{"formula": "Hg2CuTi-type CoTi2Si", "case": "-2% biaxial strain parallel to (001)", "xc": "DFT (r2SCAN)", "largest spin moment on one atom [μB]": 1.394}
{"formula": "Cd3Mg3S5Se", "sg": "#156", "xc": "SevenNet-l3i5 (machine-learned potential)", "shear modulus (Hill average) [GPa]": 16.43, "Young's modulus (Hill average) [GPa]": 44.56, "elastic constant C11 [GPa]": 75.26, "elastic constant C12 [GPa]": 43.49, "elastic constant C13 [GPa]": 36.48, "elastic constant C33 [GPa]": 82.35}
{"formula": "BiAuBa", "sg": "#194", "case": "1 GPa", "xc": "DFT-PBEsol", "volume [Å³/atom]": 31, "observed": "BiAuBa (P63/mmc) at ambient pressure: volume = 31.84 Å³/atom (diffraction)"}
{"formula": "Cd7SeSTe5", "sg": "#8", "case": "lattice fixed to that of Hg7SeSTe5", "xc": "DFT (LDA)", "hole mass (harmonic mean over directions) [m_e]": 0.111}
{"formula": "OsPBi", "sg": "#31", "xc": "DFT-PBE", "density [g/cm³]": 12.12, "mean distance to the nearest neighbour [Å]": 2.471, "lattice constant a [Å]": 3.164, "lattice constant b [Å]": 5.763, "lattice constant c [Å]": 6.465, "mean distance from the Bi site to its 4 nearest neighbours [Å]": 2.817}
{"formula": "SnSi3", "sg": "R3m", "case": "on the lattice of GeSi3", "xc": "DFT-PBE", "mean distance to the nearest neighbour [Å]": 2.335, "mean distance from the Sn site to its 4 nearest neighbours [Å]": 2.470}
{"formula": "YF3", "sg": "#62", "case": "+1.5% biaxial strain parallel to (001)", "xc": "PET-OMAD-S (machine-learned potential)", "remark": "doubtful: it relaxed to a cell whose proportions differ from the given one's by over 8%", "volume [Å³/atom]": 12, "observed": "unstrained YF3 (Pnma): volume = 11.96 Å³/atom (diffraction)"}
{"formula": "Li4NbO4", "sg": "I4/m", "case": "+3% biaxial strain in the (001) plane, other dimensions held", "xc": "DFT-PBE", "density of states within about 0.2 eV of the Fermi level [states/eV per atom]": 0.030}
{"formula": "ScGa3O6", "sg": "#146", "case": "lattice fixed to that of Ga3AlO6", "xc": "DFT-PBE", "hole mass (harmonic mean over directions) [m_e]": 2.033, "shear modulus (Hill average) [GPa]": 94.33, "Young's modulus (Hill average) [GPa]": 252.7, "elastic constant C11 [GPa]": 420.8, "elastic constant C12 [GPa]": 232.1}
{"formula": "ReW7", "sg": "#115", "xc": "PET-MAD-S 1.6 (machine-learned potential)", "shear modulus (Hill average) [GPa]": 126.6, "Young's modulus (Hill average) [GPa]": 325.1, "elastic constant C11 [GPa]": 475.1, "elastic constant C12 [GPa]": 135.7, "elastic constant C13 [GPa]": 121.0, "elastic constant C33 [GPa]": 559.4}
{"formula": "ZnSnPbS3", "sg": "#107", "xc": "PET-OMAD-S (machine-learned potential)", "remark": "without LO-TO splitting", "highest zone-center phonon frequency [cm-1]": 322}
{"formula": "CaCH2O3Cl", "sg": "#12", "case": "+2% (001) biaxial strain, out-of-plane dimension fixed", "xc": "LAK", "calculated smallest direct gap [eV]": 4.309}